Calculated properties

LiCsTe in P-6m2, hexagonal was studied in PBEsol+D3(BJ), where its volume equals 34.0 Å³ per atom. Within r2SCAN meta-GGA, Sr4Te3 in R-3m (-2% uniaxial strain along [11-20]) is found to have a volume of 41.1 Å³ per atom. As measured, CoB (Pnma) has a volume of 7.86 Å³/atom (diffraction). CoB in Cmcm, orthorhombic was studied in MACE-MPA-0 (machine-learned potential), where its volume equals 7.9 Å³ per atom. Al4CuSi in I41/amd, tetragonal was studied in GGA-PBEsol, where its volume equals 16.8 Å³ per atom. Ta4Nb in I4/mmm, tetragonal was studied in r2SCAN+SOC, where its volume equals 18.0 Å³ per atom. AlZn2Ti3 in P4/mmm, tetragonal was studied in HSE06 hybrid DFT, where its volume equals 15.6 Å³ per atom. Sc2SiTe in R3m, rhombohedral was studied in HSE06 hybrid DFT, where its volume equals 23.2 Å³ per atom. NiPtFe in I4mm, tetragonal ((110)-plane biaxial strain: +1.6%) was studied in PET-OMat-S (machine-learned potential), where its volume equals 13.1 Å³ per atom.